crystal	space group	case	theory	remark	result
intermetallic Li2CuSn	F-43m	-	r2SCAN+rVV10	-	formation energy from the elements -0.33 eV/atom
Cs3(O2)2	Fdd2	-	r2SCAN+rVV10	-	calculated band gap 0.07 eV
Ag3Hg2In3Te8	P-4	-	r2SCAN+rVV10	-	average volume per atom 33.9 Å3/atom
ZnGa2GeN4	I-42m	-	a search for surface states (r2SCAN)	may differ on a face or cut of like energy	calculated extent of unoccupied surface states into the band gap 0.06 eV; calculated extent of occupied surface states into the band gap 0.20 eV; calculated combined extension of occupied and unoccupied surface states into the gap 0.26 eV
silver cadmium gallium sulfide (AgCd2GaS4)	I-42m	-	r2SCAN+rVV10	-	bulk modulus B 67 GPa
intermetallic Er3Ni7Be2 (10-11)	R-3m	non-spin-polarized	r2SCAN	-	work function φ 3.22 eV
Ni2Mn3O8	C2/m	(100) surface	PBEsol	-	specific surface energy 0.53 J/m2
Ba15HfZr4Ti12O48	P1	-	r2SCAN	-	calculated band gap 0.18 eV
CsPrHgTe3	Cmcm	-	r2SCAN+rVV10	-	bulk modulus B 21 GPa
La4PbSb2	I-42d	(301) surface	r2SCAN+rVV10	-	specific surface energy 0.97 J/m2
intermetallic CaCuIn5	P4/mmm	temperature: 1200	PET-MAD, by classical dynamics at 300 K	-	linear thermal expansion coefficient at room temperature from molecular dynamics with a universal interatomic potential 30.7 ×10⁻⁶ K⁻¹
intermetallic Fe11Rh5 (101)	P4/mmm	-	r2SCAN	-	specific surface energy 2.38 J/m2
uranium iron boride (UFe3B2)	P6/mmm	-	r2SCAN	-	mass density 10.86 g/cm³; energy above the convex hull of competing phases 60 meV atom⁻¹; cohesive energy 5.55 eV/atom; density of states at the Fermi energy 0.63 per eV per atom
NbW2Mo	Immm	-	r2SCAN	-	formation energy from the elements -0.08 eV/atom
copper cadmium gallium telluride (CuCd2GaTe4)	I-42m	-	HSE06	-	net magnetic moment μ 0.00 μB/atom
aluminum titanium oxide (Al2Ti7O15)	C2/m	(100) face	r2SCAN	-	specific surface energy 1.12 J/m2
SbB3O6	C2	gap: HSE06	the Bethe-Salpeter equation (on r2SCAN's bands, from HSE06's gap)	-	optical gap (first bright exciton, based on the HSE06 fundamental gap) 4.81 eV
barium tungsten oxide (BaWO3)	Pm-3m	-	r2SCAN+rVV10	-	net magnetic moment μ 0.00 μB/atom
ZrNb(PO4)3	R3c	-	HSE06	-	calculated band gap 4.74 eV
Ca3Al3SbSi2O14	P321	-	an estimate of Ce³⁺'s light (PBEsol ΔSCF and a learned potential's force constants)	-	predicted Stokes shift ΔS of the Ce³⁺ activator 0.44 eV; estimated spectral width of each of the two luminescence bands of trivalent cerium at room temperature 275 meV
V3W4Mo4	C2/m	(010) surface	r2SCAN	-	work function φ 4.69 eV
Sc3IrO6	R-3	interstitial Ag	r2SCAN, against HSE06's band edges	-	donor ionisation energy (E_C − E_D) 2.50 eV; acceptor energy level E_A measured from the top of the valence band 1.38 eV; deepest defect energy level (above the VBM or below the CBM, whichever is closer) 1.48 eV
Rh2CuSb	Fm-3m	-	r2SCAN+rVV10	-	maximum local moment m_max 0.10 μB; saturation magnetisation μ_0M_s 0.04 T; magnitude of the spin polarisation of the Fermi-level density of states 28 %
intermetallic TaMo2Be2	P4/mbm	-	r2SCAN	-	net magnetic moment μ 0.00 μB/atom